Crystal, Symmetry, Case, observed, Method, Remark, Magnetization M [μB per atom]
AuCoNa2O4(010) surface, No. 38, 9.0 Å film, -, r2SCAN+rVV10, not the ground state, 0.25
Ir2PuSi2(100) surface, No. 129, 8.2 Å film, -, DFT (PBEsol), not the ground state, 1.04
GdRu4Sn6, I-42m, -, -, r2SCAN meta-GGA, -, 0.65
As2Co4Hf(100) surface, No. 136, 10.4 Å film, -, DFT (PBEsol), -, 0.64
MnSe4Sn, No. 10, "2D sheet, 3 layers", -, r2SCAN+rVV10, -, 0.50
Cu4MnSe4, I-42m, "(001) surface, 22.2 Å film", -, r2SCAN meta-GGA, -, 0.35
La3IrO7, Cmcm, -, -, r2SCAN meta-GGA, -, 0.18
FeO6Sb2(100) surface, No. 136, 4.7 Å film, -, DFT-LDA, -, 0.47
MnPPt5, No. 123, -, "saturation moment per atom = 0.6414 μB (layered tetragonal, single crystal, in a saturating field, 2 K, magnetisation)", DFT-LDA, -, 0.63
AlMn2Si, No. 139, -, -, r2SCAN+rVV10, -, 1.19
IrMnSnTi(110) surface, No. 216, 8.7 Å film, -, DFT-LDA, -, 0.77
Co2CuAl2, I4/mmm, "(110) surface, 8.0 Å film", -, vdW-DF2, -, 0.45
Ti4Ag3Au3, Cmmm, -, -, DFT (PBEsol), -, 0.23
CrMnTiV(110) surface, No. 99, 6.1 Å film, -, r2SCAN meta-GGA, "doubtful: the cells may be in different spin or electronic states, so their differences needn't come from the stated change", 0.66
BaF6Re(11-20) surface, No. 166, 3.7 Å film, -, r2SCAN meta-GGA, -, 0.38
TlFeBr4, Pnna, "(001) surface, 15.2 Å film", -, r2SCAN meta-GGA, not the ground state, 0.83
BaFeO6Te(11-20) surface, No. 149, 10.2 Å film, -, r2SCAN meta-GGA, doubtful, 0.44
Br4CrLi, No. 10, -, -, r2SCAN+rVV10, -, 0.50
rock-salt CeSb(001) surface, -, 6.3 Å film, -, PBEsol+SOC, -, 0.43
Ni2Pt(100) surface, No. 12, 11.6 Å film, -, N12, -, 0.56
CoGa4Rh3(110) surface, No. 123, 4.2 Å film, -, r2SCAN meta-GGA, -, 0.19
GaMnRh2, No. 225, -, -, HISS, -, 1.22
AuMnZn2(100) surface, No. 119, 8.0 Å film, -, DFT (PBEsol), -, 0.97
Ga2O7V2, No. 12, -, -, HISS, -, 0.18